First-principles data

formula, space group, system, method, remark, result, lab value
ordered In0.75Al0.25P0.5As0.5, #38, -, r²SCAN, -, calculated density 4.725 g cm⁻³; average distance from each atom to its closest neighbor 2.498 Å; lattice constant a 4.159 Å; b-axis lattice constant 8.350 Å; c lattice constant 11.80 Å; average distance from the Al site to its 4 nearest neighbors 2.463 Å, -
NiSnP, F-43m, -, r²SCAN, -, calculated density 6.692 g cm⁻³; average distance from each atom to its closest neighbor 2.561 Å; lattice constant a 5.914 Å; average distance from the Sn site to its 4 nearest neighbors 2.561 Å, -
K4SiGeAs4, I222, -, HSE06, -, calculated density 3.026 g cm⁻³; average distance from each atom to its closest neighbor 2.806 Å; lattice constant a 6.490 Å; b-axis lattice constant 7.045 Å; c lattice constant 13.36 Å; mean bond length at the Si site for 4-fold coordination 2.385 Å, -
Al2InFe, #139, -, GGA-PBEsol, -, calculated density 6.211 g cm⁻³; average distance from each atom to its closest neighbor 2.753 Å; lattice constant a 3.893 Å; c lattice constant 7.924 Å; average distance from the Fe site to its 12 nearest neighbors 2.769 Å, -
Cr3Ge, Pm-3n, -3% biaxial strain in the (001) plane, r²SCAN, -, calculated density 8.430 g cm⁻³; average distance from each atom to its closest neighbor 2.290 Å; minimum first-shell coordination distance d_min of Cr 2.187 Å; maximum distance from Cr to its first-shell neighbors 2.799 Å; out-of-plane strain ε⊥ for the (001) orientation 1.848 %, "unstrained Cr3Ge (cubic, Pm-3n): density = 7.68 g/cm³ (theoretical)"
SnSeTe, #12, -, GGA-PBEsol, -, calculated density 6.576 g cm⁻³; average distance from each atom to its closest neighbor 2.847 Å; lattice constant a 13.07 Å; b-axis lattice constant 4.063 Å; c lattice constant 7.082 Å; conventional-cell β 119.1 deg, -
La3SbTe2, #71, -, r²SCAN, -, calculated density 6.347 g cm⁻³; average distance from each atom to its closest neighbor 3.234 Å; lattice constant a 4.609 Å; b-axis lattice constant 6.512 Å; c lattice constant 13.84 Å; average distance from the La site to its 6 nearest neighbors 3.259 Å, -
Hg2GeSiSb4, I-4, -, r²SCAN, -, calculated density 6.639 g cm⁻³; average distance from each atom to its closest neighbor 2.663 Å; lattice constant a 6.352 Å; c lattice constant 12.26 Å; average distance from the Sb site to its 4 nearest neighbors 2.722 Å, -
PbK2Se2O8, #166, -, r²SCAN, -, calculated density 4.783 g cm⁻³; average distance from each atom to its closest neighbor 1.874 Å; lattice constant a 5.699 Å; c lattice constant 21.15 Å; average distance from the K site to its 10 nearest neighbors 2.894 Å, "a = 5.706, c = 21.134 Å (298 K, powder X-ray diffraction)"
Ga2AlMn6Si3, #71, -, GGA-PBEsol, -, calculated density 6.753 g cm⁻³; average distance from each atom to its closest neighbor 2.516 Å; lattice constant a 3.725 Å; b-axis lattice constant 6.821 Å; c lattice constant 11.23 Å; mean bond length at the Al site for 12-fold coordination 2.562 Å, -
AlIrRuTa, #47, -, r²SCAN, -, calculated density 14.02 g cm⁻³; average distance from each atom to its closest neighbor 2.676 Å; lattice constant a 3.373 Å; b-axis lattice constant 4.154 Å; c lattice constant 4.238 Å; average distance from the Al site to its 12 nearest neighbors 2.784 Å, -
Ge5Sn3, P-4m2, -, r²SCAN, -, calculated density 5.468 g cm⁻³; average distance from each atom to its closest neighbor 2.581 Å; lattice constant a 4.245 Å; c lattice constant 12.12 Å; average distance from the Sn site to its 4 nearest neighbors 2.723 Å, -
GaCu2Ca3, #123, -, GGA-PBEsol, -, calculated density 3.986 g cm⁻³; average distance from each atom to its closest neighbor 3.042 Å; lattice constant a 3.485 Å; c lattice constant 10.88 Å; average distance from the Cu site to its 8 nearest neighbors 3.031 Å, -
MgGa2S4, Cmcm, -, r²SCAN, -, calculated density 3.921 g cm⁻³; average distance from each atom to its closest neighbor 2.415 Å; lattice constant a 3.579 Å; b-axis lattice constant 11.79 Å; c lattice constant 11.72 Å; first-shell ⟨d⟩ at the S site 2.545 Å, -
AlCoNiTi, #216, -, r²SCAN, "doubtful: a missing or small moment may come from starting with too little spin, or none", calculated density 6.512 g cm⁻³; average distance from each atom to its closest neighbor 2.517 Å; lattice constant a 5.812 Å, -
Sr2GeSe4, #11, -, r²SCAN, -, calculated density 4.646 g cm⁻³; average distance from each atom to its closest neighbor 2.573 Å; lattice constant a 7.051 Å; b-axis lattice constant 7.045 Å; c lattice constant 8.521 Å; conventional-cell β 107.8 deg, Sr2GeSe4 (orthorhombic): density = 4.66 g/cm³ (X-ray density from lattice parameters)